Computed values

crystal & symmetry & case & experiment & theory & remark & result \\
\hline
rhombohedral InAlTe3 & R3m, rhombohedral & substitutional Pb impurity at the Al site (PbAl), 1 in 7 & - & r2SCAN+rVV10 & - & lattice parameter along the a axis 4.200 Å; c-axis lattice parameter 29.92 Å; average distance from the dopant site to its 6 nearest neighbors 3.155 Å; atomic volume change ΔΩ/Ω0 4.866 % \\
orthorhombic W2NiB2 & Immm, orthorhombic & - & - & r2SCAN & - & lattice parameter along the a axis 3.190 Å; length of lattice vector b 4.542 Å; c-axis lattice parameter 7.061 Å \\
trigonal ordered Mg0.125Cd0.125Zn0.75O & P3m1, trigonal & - & - & r2SCAN & - & lattice parameter along the a axis 6.573 Å; c-axis lattice parameter 5.261 Å \\
tetragonal Sc2SbTe & P4/mmm, tetragonal & substitutional S impurity at the Te site (STe), 1 in 8 & - & r2SCAN & - & lattice parameter along the a axis 4.135 Å; c-axis lattice parameter 5.844 Å; average distance from the dopant site to its 6 nearest neighbors 2.623 Å; atomic volume change ΔΩ/Ω0 -1.692 % \\
rhombohedral TaS2 & R-3m, rhombohedral & substitutional Pb impurity at the Ta site (PbTa), 1 in 8 & - & r2SCAN+D3(BJ) & - & lattice parameter along the a axis 3.491 Å; c-axis lattice parameter 35.38 Å; average distance from the dopant site to its 6 nearest neighbors 2.655 Å; atomic volume change ΔΩ/Ω0 5.838 % \\
rhombohedral CsTlO2 & R-3m, rhombohedral & - & a = 3.39, c = 20.8 Å (α-NaFeO2 type) & r2SCAN & - & lattice parameter along the a axis 3.559 Å; c-axis lattice parameter 20.14 Å \\
MoSi2-type Au2Al & - & - & - & r2SCAN & - & lattice parameter along the a axis 3.336 Å; c-axis lattice parameter 8.829 Å \\
orthorhombic Mn5B2Ge & Fmmm, orthorhombic & substitutional S impurity at the B site (SB), 1 in 8 & - & r2SCAN & - & lattice parameter along the a axis 8.002 Å; length of lattice vector b 8.150 Å; c-axis lattice parameter 10.77 Å; average distance from the dopant site to its 9 nearest neighbors 2.305 Å; atomic volume change ΔΩ/Ω0 2.376 % \\
Ir2Pt & P-3m1 & Ni substituting for Pt, 1 in 9 & - & r2SCAN & - & lattice parameter along the a axis 2.734 Å; c-axis lattice parameter 6.677 Å; average distance from the dopant site to its 12 nearest neighbors 2.715 Å; atomic volume change ΔΩ/Ω0 -1.072 % \\
tetragonal TaTiMo2Al12 & I4/mmm, tetragonal & - & - & r2SCAN & - & lattice parameter along the a axis 5.377 Å; c-axis lattice parameter 16.81 Å \\
trigonal ZrTiSnS6 & P3m1, trigonal & - & - & r2SCAN+D3(BJ) & - & lattice parameter along the a axis 3.591 Å; c-axis lattice parameter 17.46 Å \\
hexagonal Zr5Si3N & P6_3/mcm, hexagonal & substitutional Sb impurity at the Si site (SbSi), 1 in 12 & - & r2SCAN & - & lattice parameter along the a axis 7.966 Å; c-axis lattice parameter 5.619 Å; average distance from the dopant site to its 13 nearest neighbors 3.075 Å; atomic volume change ΔΩ/Ω0 1.247 % \\
tetragonal Ge2Si5 & I-4m2, tetragonal & - & - & HSE06 & - & lattice parameter along the a axis 3.895 Å; c-axis lattice parameter 38.47 Å \\
orthorhombic Ag3VSe4 & Pmn2_1, orthorhombic & substitutional Mo impurity at the vanadium site (Mo_V), 1 in 4 & - & r2SCAN & - & lattice parameter along the a axis 8.118 Å; length of lattice vector b 7.178 Å; c-axis lattice parameter 6.999 Å; average distance from the dopant site to its 4 nearest neighbors 2.369 Å; atomic volume change ΔΩ/Ω0 0.787 % \\
monoclinic YScIn2N4 & P2_1/m, monoclinic & substitutional La impurity at the Y site (LaY), 1 in 4 & - & r2SCAN & - & lattice parameter along the a axis 5.724 Å; length of lattice vector b 3.344 Å; c-axis lattice parameter 11.06 Å; average distance from the dopant site to its 6 nearest neighbors 2.475 Å; atomic volume change ΔΩ/Ω0 1.809 % \\
AgInSbS4 & Imma & P substituting for S (next to 1 Ag, 1 In and 2 Sb), 1 in 16 & - & r2SCAN & - & lattice parameter along the a axis 7.623 Å; length of lattice vector b 7.701 Å; c-axis lattice parameter 11.02 Å; average distance from the dopant site to its 4 nearest neighbors 2.544 Å; atomic volume change ΔΩ/Ω0 -0.401 % \\
C15 TaCo2 & Fd-3m & - & a = 6.732 Å (MgCu2 type (C15)) & r2SCAN & - & lattice parameter along the a axis 6.754 Å \\
cubic MgNi2 & Fd-3m, cubic & substitutional Ag impurity at the Ni site (AgNi), 1 in 16 & - & PBEsol & - & lattice parameter along the a axis 6.792 Å; average distance from the dopant site to its 6 nearest neighbors 2.501 Å; atomic volume change ΔΩ/Ω0 2.855 % \\
Mn3Ga & - & (10-10) film, about 9 Å thick & - & PBEsol & not the ground state; doubtful & lattice parameter along the a axis 4.085 Å; length of lattice vector b 5.063 Å \\
rhombohedral Ti3ZnC & R-3m, rhombohedral & - & - & r2SCAN & - & lattice parameter along the a axis 5.865 Å; c-axis lattice parameter 7.190 Å; mass per unit volume 5.140 g/cc; mean nearest-neighbour (NN) spacing 2.246 Å; average bond length from C to its 6 closest atoms 2.074 Å \\
Pt3In7 & Im-3m & Sn substituting for Pt, 1 in 12 & - & r2SCAN & - & lattice parameter along the a axis 9.572 Å; average distance from the dopant site to its 9 nearest neighbors 3.025 Å; atomic volume change ΔΩ/Ω0 2.173 % \\
cubic ScCoCuIn & F-43m, cubic & - & - & PBEsol & - & lattice parameter along the a axis 6.229 Å \\
Sc4As3S & Cmmm & In substituting for Sc (next to 4 As and 2 S), 1 in 16 & - & r2SCAN & - & lattice parameter along the a axis 7.697 Å; length of lattice vector b 10.85 Å; c-axis lattice parameter 3.856 Å; average distance from the dopant site to its 6 nearest neighbors 2.793 Å; atomic volume change ΔΩ/Ω0 1.476 % \\
tetragonal MgLa2Pd3As4 & P-4m2, tetragonal & substitutional Li impurity at the Mg site (LiMg), 1 in 4 & - & r2SCAN & - & lattice parameter along the a axis 4.432 Å; c-axis lattice parameter 10.29 Å; average distance from the dopant site to its 4 nearest neighbors 2.622 Å; atomic volume change ΔΩ/Ω0 -0.713 % \\
wurtz-kesterite Li2ZnSnSe4 & - & substitutional Pb impurity at the Li site (PbLi) (site 1 of 2), 1 in 8 & - & HSE06 & - & lattice parameter along the a axis 6.757 Å; length of lattice vector b 7.192 Å; c-axis lattice parameter 10.90 Å; average distance from the dopant site to its 4 nearest neighbors 2.939 Å; atomic volume change ΔΩ/Ω0 4.347 % \\
orthorhombic YIrGe & Pnma, orthorhombic & - & a = 6.843, b = 4.271, c = 7.619 Å (on the paper's own axes) & r2SCAN & - & lattice parameter along the a axis 6.874 Å; length of lattice vector b 4.288 Å; c-axis lattice parameter 7.600 Å \\
tetragonal Al2SSe2 & I4_1md, tetragonal & substitutional Sb impurity at the S site (SbS), 1 in 6 & - & r2SCAN & - & lattice parameter along the a axis 7.035 Å; c-axis lattice parameter 11.15 Å; average distance from the dopant site to its 2 nearest neighbors 2.626 Å; atomic volume change ΔΩ/Ω0 0.784 % \\
rhombohedral InAlO3 & R3, rhombohedral & - & - & r2SCAN & - & lattice parameter along the a axis 5.087 Å; c-axis lattice parameter 14.95 Å \\
tetragonal LiCuAl2Se4 & I-4, tetragonal & - & - & r2SCAN & - & lattice parameter along the a axis 5.695 Å; c-axis lattice parameter 10.98 Å \\
D03 Fe3Ge & - & substitutional Mo impurity at the Fe site (MoFe) (next to 4 Fe and 4 Ge), 1 in 24 & - & r2SCAN & - & lattice parameter along the a axis 5.779 Å; average distance from the dopant site to its 8 nearest neighbors 2.581 Å; atomic volume change ΔΩ/Ω0 1.417 % \\
rhombohedral TiGaF6 & R-3, rhombohedral & substitutional Sn impurity at the Ti site (SnTi), 1 in 4 & - & r2SCAN & - & lattice parameter along the a axis 5.073 Å; c-axis lattice parameter 13.96 Å; average distance from the dopant site to its 6 nearest neighbors 2.312 Å; atomic volume change ΔΩ/Ω0 4.357 % \\
monoclinic Au5Cu4Ga2 & C2/m, monoclinic & - & - & PBEsol & - & lattice parameter along the a axis 8.766 Å; length of lattice vector b 3.859 Å; c-axis lattice parameter 9.805 Å; mass per unit volume 14.16 g/cc; mean nearest-neighbour (NN) spacing 2.631 Å; β angle of the conventional unit cell 102.9 deg \\